According to DFT (PBE), YPtBi (F-43m) (remark: without LO-TO splitting) has a highest zone-center phonon of 154 cm-1. At the DFT (PBE) level, TiHfCN (P4/mmm) (remark: without LO-TO splitting) shows a highest zone-center phonon of 620 cm-1. At the DFT (PBEsol) level, Si-II (+1% isotropic strain within the (001) plane) (remark: without LO-TO splitting) shows a highest zone-center phonon of 323 cm-1. In the lab, unstrained Si (Fd-3m) shows a highest zone-centre phonon of 520 cm⁻¹ (Raman scattering). At the DFT-LDA level, ordered Sn0.25Ge0.75Te (C2/m) (remark: without LO-TO splitting) shows a highest zone-center phonon of 157 cm-1. According to PET-OMat-S (machine-learned potential), antifluorite Mg2Sn (Fm-3m) (remark: without LO-TO splitting) has a highest zone-center phonon of 205 cm-1. Measurements on it find a highest zone-centre phonon of 221 cm⁻¹ (antifluorite, ceramic, 300 K, Raman spectroscopy). According to DFT-LDA, a 2D slab of NbTeSe (remark: without LO-TO splitting) has a highest zone-center phonon of 285 cm-1. According to DFT (PBE), tetragonal BaTiO3 (uniaxial strain ∥ [001]: -0.5%) (remark: without LO-TO splitting) has a highest zone-center phonon of 551 cm-1. Experimentally, unstrained BaTiO3 (P4mm) has a highest zone-centre phonon of 519 cm⁻¹ (polycrystal, Raman). At the MACE-MPA-0 (machine-learned potential) level, beta-NiGa (remark: without LO-TO splitting) shows a highest zone-center phonon of 194 cm-1. According to DFT (r2SCAN), ScIr (Pm-3m) (in the LuIr lattice) (remark: without LO-TO splitting) has a highest zone-center phonon of 161 cm-1. At the MACE-MPA-0 (machine-learned potential) level, ZnSiO3 (C2/m) (remark: without LO-TO splitting) shows a highest zone-center phonon of 868 cm-1. According to revPBE, Al2Cu (P-3m1) (remark: without LO-TO splitting) has a highest zone-center phonon of 344 cm-1. At the PET-OMat-S (machine-learned potential) level, PdNi (P4/nmm) (remark: without LO-TO splitting) shows a highest zone-center phonon of 255 cm-1. At the DFT (PBEsol) level, ilmenite-type SnTiO3 (remark: without LO-TO splitting) shows a highest zone-center phonon of 683 cm-1. As measured, it has a highest zone-centre phonon of 706 cm⁻¹ (powder, 300 K, Raman). According to MACE-MPA-0 (machine-learned potential), CuMnP (P-62m) (remark: doubtful: it relaxed to a cell whose proportions differ from the given one's by over 8%; without LO-TO splitting) has a highest zone-center phonon of 321 cm-1. At the DFT (PBE) level, Pb2ZrTiO6 (Pmm2) (remark: without LO-TO splitting) shows a highest zone-center phonon of 729 cm-1. According to DFT (PBEsol), InGaAsP (Pmn21) (remark: without LO-TO splitting) has a highest zone-center phonon of 349 cm-1.